Task: estimate the SevenNet-l3i5 (machine-learned potential) result for Cu8S7Se (space group P3m1).
Answer: B0 95 GPa

Task: estimate the PBE result for ordered Hf0.5Zr0.5O2 (space group P2_1) (+0.8% equibiaxial strain in (100)).
Answer: E(ε) − E(0) 1.630 meV per atom and average in-plane stress (σxx + σyy)/2 (tensile > 0) 3.003 GPa

Q: What does HSEsol give for an atomically thin sheet of HfS2?
A: The EA is 4.97 eV.

Task: estimate the LAK result for Pb2SeTe (space group Cm).
Answer: calculated bandgap energy 1.05 eV
As measured, PbSe0.5Te0.5 (alloy, Fm-3m) has a band gap of 0.3 eV (300 K, optical gap).

Task: estimate the PBEsol result for Ta2O5 (space group Pbam) ([100]–[010] shear strain: +2.4%).
Answer: electron band mass 0.69 m_e

Task: estimate the PBE result for an atomically thin sheet of MoSTe (remark: without LO-TO splitting).
Answer: highest optical phonon frequency at Γ 403 cm-1

Task: estimate the WC result for CuAuTe2 (space group R-3m).
Answer: atomic volume 21.8 A^3/atom

Task: estimate the r2SCAN result for PtPdSi (space group I-4m2).
Answer: electronic density of states near the Fermi level (within about 0.2 eV) 0.405 states/eV per atom and mean Fermi velocity ⟨vF⟩ 7.310 10⁵ m/s